Simulation summary

crystal & symmetry & case & theory & remark & result & observed \\
\hline
antiperovskite Sc$_{3}$InN & Pm$\bar{3}$m & - & r²SCAN & - & D(E) averaged from about 0.2 eV below to about 0.2 eV above E$_{F}$ 0.476 states/eV per atom; polycrystalline shear modulus in the Voigt-Reuss-Hill approximation 88.15 GPa; aggregate Young's modulus Y (VRH) 209.8 GPa; elastic stiffness c11 226.1 GPa; elastic stiffness c12 55.97 GPa; elastic stiffness c44 90.27 GPa & - \\
PbSi2C3 & P63mc & - & PET-OMat-S (machine-learned potential) & - & elastic stiffness c44 86.22 GPa; isotropic Poisson ratio (VRH) 0.211; longitudinal acoustic velocity (polycrystalline average) 6.798 km s⁻¹; polycrystalline shear wave velocity 4.112 km s⁻¹; Debye temperature from elastic constants 575.7 K & - \\
TlBi & Pm$\bar{3}$m & under an applied pressure of 1.5 GPa & PET-OMAD-S (machine-learned potential) & - & V/N 28.5 Å3/atom & - \\
3C-SiC & F-43m & - & GGA-PBEsol & doubtful: it includes the strain energy of another functional's geometry & total-energy difference E − E_Cm -718.7 meV/atom & - \\
Sn$_{2}$BiNbO$_{6}$ & Amm2 & - & r²SCAN & doubtful & electron band mass 1.36 mₑ & - \\
delafossite CuAlO$_{2}$ & R$\bar{3}$m & - & GGA-PBEsol & - & V/N 9.9 Å3/atom & volume = 10.04 Å³/atom (diffraction) \\
chalcopyrite BeGeP$_{2}$ & - & - & HSE06@PBE & - & calculated bandgap 1.50 eV & - \\
LaBa3Ru2O9 & P63/mmc & - & r²SCAN & - & calculated bandgap 0.46 eV & - \\
TaWGe$_{2}$Si$_{2}$ & C2/m & ε$_{biax}$ = +2% in the (010) plane & PET-MAD-S 1.6 (machine-learned potential) & - & ΔE vs. the undeformed cell 12.52 meV/atom; ⟨σ$_{∥}$⟩ (tension positive) 6.729 GPa & - \\
cubic perovskite LaAlO$_{3}$ & - & +3% uniaxial deformation along [111] & DFT-LDA & - & ΔE vs. the undeformed cell 11.12 meV/atom; uniaxial stress (+ tensile, − compressive) 11.23 GPa & - \\
HfTiN2 & P4/mmm & +1.6% uniaxial strain along [110], other dimensions held & r²SCAN & - & softest optical mode frequency at q = 0 (negative if unstable) 197.1 cm⁻¹ & - \\
Ga4TeSe2S & P3m1 & -0.5% uniaxial strain along [11-20] & PBE+D3(BJ) & - & mean strain normal to the load axis 0.111 % & - \\